Calculated properties

PET-OMat-S (machine-learned potential) gives the (101) CoTa2 surface in I4/mcm, No. 140 (9.7 Å film) a surface energy of 2.6 J/m². PBE gives the (11-20) TiSiC2 surface in P3m1, No. 156 (4.9 Å film) an ionization potential of 4.2 eV. PBEsol predicts that Sn2WHfSi4O16 in P-4m2, No. 115 has a density of 6.229 g/cm³, a mean distance to the nearest neighbour of 1.714 Å, a lattice constant a of 6.562 Å, a lattice constant c of 5.993 Å, a mean distance from Hf to its 8 nearest neighbours of 2.168 Å and a mean distance from W to its 8 nearest neighbours of 2.117 Å. SevenNet-0 (machine-learned potential) gives Co2Rh in P-3m1, No. 164 a volume of 12 Å³ per atom. PBE predicts that the (100) SnHfS4 surface in P21, No. 4 (18.6 Å film) (remark: doubtful: it includes the strain energy of another functional's geometry) has a surface energy of 0.4 J/m². PBE gives marcasite-type RuSb2 in Pnnm, No. 58 (remark: doubtful: the gap is so narrow that the bands may be crossed or inverted) a computed smallest direct gap of 0.463 eV. Experimentally, it has a smallest direct gap of 0.79 eV (orthorhombic marcasite-type, single crystal, along c, infrared reflectivity). PBE0@PBE predicts that MoSeTe in P-3m1 has a computed band gap of 1.4 eV. PBEsol gives the (110) HgBa surface in Pm-3m, No. 221 (11.6 Å film) a mean distance to the nearest neighbour of 3.415 Å, a distance between the film's outermost nuclei of 8.814 Å and a shortest distance between two atoms of 3.400 Å.